Formula & Space group & Case & Functional & Remark & Result & lab value \\
\hline
cubic perovskite MgCsF$_{3}$ & - & - & HSE06@PBE & - & calculated VBM–CBM gap 9.1 eV & - \\
AlGaB$_{2}$N$_{4}$ & P3m1, no. 156 & - & PET-MAD-S 1.6 (machine-learned potential) & - & G$_{VRH}$ 140.5 GPa; Hill Young's modulus E$_{H}$ 357.8 GPa; C$_{11}$ 427.1 GPa; C$_{12}$ 176.7 GPa; C$_{13}$ 119.4 GPa; C$_{33}$ 712.7 GPa & - \\
Pb$_{2}$SSe(110) & P4mm, no. 99 & 18.4 Å thick film & PBEsol & - & mean nearest-neighbour distance 2.824 angstrom; geometric slab thickness excluding atomic radii 15.02 angstrom; closest atom–atom distance 2.724 angstrom & - \\
orthorhombic PtSi(010) & - & 7.3 Å thick film & PBE & - & workfunction 4.9 eV & PtSi (Pnma): work function = 5.4 eV (approximate mid-value of reported values) \\
rutile GeO2 & P42/mnm & (101) surface, 9.7 Å film & PBEsol & - & IP 7.4 eV & - \\
Sb$_{2}$SeTe$_{2}$ & P1, no. 1 & neutral interstitial O, 30-atom supercell, referenced to the pure elements & SevenNet-l3i5+D3(BJ) (machine-learned potential) & - & energy of formation -0.9 eV & - \\
Cu3Al & P21/m & - & r2SCAN & doubtful: it includes the strain energy of another functional's geometry & formation energy -0.1 eV/atom & Cu3Al (phase not stated): formation enthalpy = -16.8 kcal/mol (298 K) \\
GaFeMnAs(001) & P2$_{1}$, no. 4 & 9.4 Å thick film & PBEsol & doubtful & workfunction 4.5 eV & - \\
In$_{4}$Se$_{3}$S & P3m1, no. 156 & Br atom occupying a S lattice site, 1 out of 4 & PBE+D3(BJ) & doubtful & substitution energy 0.6 eV & - \\
NaYOS(11$\bar{2}$0) & P3m1, no. 156 & 4.2 Å thick film & PBE & - & E$_{vac}$ − E$_{CBM}$ 2.2 eV & - \\
SnPbSTe(11$\bar{2}$0) & R3m, no. 160 & 4.3 Å thick film & WC & - & surface formation energy 0.3 J m-2 & - \\
PtNiAl2 & I4/mmm & (100) surface, 8.3 Å film & r2SCAN & - & near-Fermi-level density of states (DOS, window half-width ≈ 0.2 eV) 0.333 states/eV per atom & - \\
Al$_{7}$P$_{2}$As$_{2}$Sb$_{3}$ & R3m, no. 160 & - & MACE-MPA-0 (machine-learned potential) & - & formation energy -0.3 eV/atom & - \\
AlZrHf$_{2}$ & Pmm2, no. 25 & - & LDA & - & near-Fermi-level density of states (DOS, window half-width ≈ 0.4 eV) 0.932 states/eV per atom & - \\
MgSn2ZnO4 & P4/mmm & - & PBEsol & - & average volume per atom 13 Å³ per atom & - \\
Sb$_{2}$InP$_{3}$(11$\bar{2}$0) & P$\bar{6}$m2, no. 187 & 6.9 Å thick film & r2SCAN+D3(BJ) & - & workfunction 4.5 eV & - \\
rock salt BaTe(110) & - & 5.0 Å thick film & PBE & - & surface formation energy 0.4 J m-2 & - \\
TaSeS & R3m, no. 160 & free-standing 2D crystal, 1 ML & PBE+D3(BJ) & - & cleavage energy E$_{cl}$ 0.5 J m-2 & - \\
Hg4Se3S & P-43m & - & Stillinger-Weber (force field) & - & ΔH$_{mix}$ relative to HgS (F$\bar{4}$3m) and HgSe (F$\bar{4}$3m) 2.590 meV per atom & - \\
HfTi2N3 & Immm & (001) surface, 4.6 Å film & PBE & - & surface formation energy 2.8 J m-2 & - \\
rutile SnO2 & P42/mnm & (001) surface, 8.1 Å film & HSEsol & - & calculated VBM–CBM gap 1.9 eV & bulk SnO2 (rutile, P42/mnm): band gap = 3.8 eV (powder, UV-vis-NIR diffuse reflectance) \\
NbTaLi$_{2}$O$_{6}$(11$\bar{2}$0) & R$\bar{3}$, no. 148 & 7.8 Å thick film & PBE & doubtful: the cell's symmetry or starting geometry may have kept it from a lower structure & calculated VBM–CBM gap 2.7 eV & - \\
AlIn$_{5}$P$_{4}$As$_{2}$ & P3m1, no. 156 & Si atom occupying an As lattice site (next to 4 In), 1 out of 8 & r2SCAN & doubtful: the moment doesn't fit the electron count, so bands are partly filled on this k-mesh & total spin magnetic moment of the cell 0.556 μ_B; highest spin moment of any atom 0.080 μ_B & - \\
Al$_{3}$NiPtTi & Amm2, no. 38 & - & SevenNet-l3i5 (machine-learned potential) & doubtful: it relaxed to a cell whose proportions differ from the given one's by over 8% & incompressibility 145 GPa & - \\
Si$_{2}$CGe(110) & Pmn2$_{1}$, no. 31 & 9.2 Å thick film & PBEsol & - & mean nearest-neighbour distance 2.006 angstrom; geometric slab thickness excluding atomic radii 7.747 angstrom; closest atom–atom distance 1.771 angstrom & - \\
LiAuTe$_{4}$(010) & P2/c, no. 13 & 4.4 Å thick film & PBE+D3(BJ) & doubtful: it includes the strain energy of another functional's geometry & surface formation energy 0.5 J m-2 & - \\
AlH3 & R-3c & - & AM05 & - & calculated VBM–CBM gap 1.9 eV & optical gap = 3.72 eV (powder, UV-vis diffuse reflectance absorption edge) \\
LuScSbBi(11$\bar{2}$0) & R3m, no. 160 & 4.3 Å thick film & WC & - & calculated direct band gap 0.756 eV & - \\
InP(110) & - & 16.6 Å thick film & HSE06@PBE & - & IP 5.6 eV & ionisation energy = 5.69 eV ((110) face, photoelectric threshold) \\
Mn2SbBi & P-6m2 & (11-20) surface, 6.3 Å film & PW91 & - & net spin moment 1.8 μB per atom & - \\
Ga4P2AsSb & R3m & (11-20) surface, 10.0 Å film & PBEsol & - & surface formation energy 0.6 J m-2 & - \\
PtPd$_{3}$Sc$_{4}$Sb$_{4}$ & P$\bar{4}$3m, no. 215 & - & MACE-MPA-0 (machine-learned potential) & - & average volume per atom 22 Å³ per atom & - \\